CsLiMn<sub>3</sub>O<sub>6</sub> (space group C2) by PBEsol+U -> largest spin moment on one atom 3.239 μB
CoC<sub>2</sub>N<sub>2</sub>S<sub>2</sub>, freestanding sheet, in-plane ε<sub>xx</sub> = ε<sub>yy</sub> = +1% by DFT (LDA) -> largest spin moment on one atom 0.711 μB, energy relative to the unstrained cell 1.282 meV/atom, mean in-plane stress, positive in tension 0.921 N/m
MnPtTe<sub>2</sub> (space group Pmma), ε_[100] = -1%, uniaxial by hybrid DFT (HSE06) -> largest spin moment on one atom 3.981 μB
ReSTe, sheet, on the lattice of NbSTe by DFT (PBE) (remark: doubtful) -> largest spin moment on one atom 0.127 μB
CrCl<sub>3</sub>, freestanding sheet, in-plane ε<sub>xx</sub> = ε<sub>yy</sub> = +3% by DFT (PBEsol) -> largest spin moment on one atom 2.856 μB, energy relative to the unstrained cell 9.282 meV/atom, mean in-plane stress, positive in tension 1.345 N/m
rhombohedral BiFeO<sub>3</sub>, ε<sub>biax</sub> = +1.5% in the (0001) plane by DFT (PBEsol) -> largest spin moment on one atom 3.631 μB, energy relative to the unstrained cell 4.754 meV/atom, mean in-plane stress, positive in tension 4.435 GPa [experimental value: unstrained BiFeO3 (R3c): ordered moment 3.8 μB (for Fe, approximate)]
CdFeZnF<sub>6</sub> (space group Cc) by PBE+U -> largest spin moment on one atom 3.780 μB
K6MnTe4 (space group P63mc), spins ferromagnetic by HSEsol -> largest spin moment on one atom 4.430 μB
CaV2O5 (space group Pmmn) by PBE+U -> largest spin moment on one atom 1.040 μB
EuSr<sub>3</sub>Ti<sub>4</sub>O<sub>12</sub> (space group P4/mmm) by PBE+U -> largest spin moment on one atom 6.680 μB
Ni<sub>2</sub>BiPO<sub>6</sub> (space group Cmcm) by PBE+U -> largest spin moment on one atom 1.800 μB
La<sub>2</sub>FeScO<sub>6</sub> (space group R-3) by WC -> largest spin moment on one atom 3.900 μB
TiIrBr<sub>6</sub> (space group C2/c) by hybrid DFT (HSE06) -> largest spin moment on one atom 0.897 μB
beta-TiBr3 (space group P63/mcm), +2.4% biaxial strain in the (0001) plane by PBE+D3(BJ) -> largest spin moment on one atom 0.209 μB, energy relative to the unstrained cell 2.147 meV/atom, mean in-plane stress, positive in tension 0.569 GPa
double perovskite Ba<sub>2</sub>NiWO<sub>6</sub> by revPBE -> largest spin moment on one atom 1.606 μB [experimental value: ordered moment 2.3 μB (perovskite, for Ni, neutron diffraction)]
Cd<sub>2</sub>MnV<sub>2</sub>O<sub>8</sub> (space group Cmce) by PBE+U -> largest spin moment on one atom 4.600 μB
spinel Co<sub>3</sub>O<sub>4</sub> by optB88-vdW -> largest spin moment on one atom 2.241 μB [experimental value: ordered moment 3.02 μB (normal spinel, for Co)]
TlMnTiF<sub>7</sub> (space group Cmcm) by PBE+U -> largest spin moment on one atom 4.680 μB
HfNbTi2O8 (space group Cmm2) by hybrid DFT (HSE06) -> largest spin moment on one atom 0.552 μB
CrSiTe<sub>3</sub>, freestanding sheet, in-plane ε<sub>xx</sub> = ε<sub>yy</sub> = +2% by hybrid DFT (HSE06) -> largest spin moment on one atom 3.477 μB
KFeSe<sub>2</sub> (space group C2/c) by DFT (LDA) -> largest spin moment on one atom 2.862 μB [experimental value: ordered moment 3 μB (for Fe, moment perpendicular to chain)]
NaCa<sub>2</sub>Co<sub>3</sub>O<sub>6</sub> (space group Fmmm) by PBE+U -> largest spin moment on one atom 1.350 μB
Tm<sub>4</sub>MgHgS<sub>8</sub> (space group F-43m) by DFT (LDA) -> largest spin moment on one atom 1.595 μB
CaPbCrNbO<sub>6</sub> (space group F-43m), fixed SrPbCrNbO<sub>6</sub> cell by DFT (PBEsol) -> largest spin moment on one atom 2.514 μB
LiBa<sub>5</sub>V<sub>4</sub>O<sub>15</sub> (space group P1) by PBE+U -> largest spin moment on one atom 1.010 μB
L12-ordered CoPd<sub>3</sub> by DFT (PBE) -> largest spin moment on one atom 2.067 μB, Poisson's ratio (Hill average) 0.331, longitudinal speed of sound in a polycrystal 4.872 km/s, transverse speed of sound in a polycrystal 2.450 km/s, elastic Debye temperature 335.9 K [experimental value: CoPd3 (phase not stated): ordered moment 2 μB (for Co, neutron diffraction)]
LuCrO<sub>3</sub> (space group Pnma) by hybrid DFT (HSE06) (remark: not the ground state) -> largest spin moment on one atom 2.422 μB [experimental value: ordered moment 2.5 μB (orthorhombic perovskite, for Cr, neutron diffraction)]
CdNi2Nb2O9 (space group Cmc21) by DFT (r2SCAN) -> largest spin moment on one atom 1.220 μB
Sr3YVO6 (space group C2/c) by DFT (r2SCAN) -> largest spin moment on one atom 1.760 μB
Cs<sub>6</sub>CoZnCl<sub>10</sub> (space group I-42m), ε_[110] = -0.8%, uniaxial by revPBE -> largest spin moment on one atom 2.431 μB
Li<sub>2</sub>CaMn<sub>3</sub>O<sub>8</sub> (space group R-3m) by RPBE -> largest spin moment on one atom 2.777 μB
α-CoSO<sub>4</sub>, ε<sub>biax</sub> = +2.4% in the (100) plane by RPBE -> largest spin moment on one atom 2.581 μB [experimental value: unstrained CoSO4 (CrVO4 type, Cmcm): ordered moment 3.3 μB (for Co)]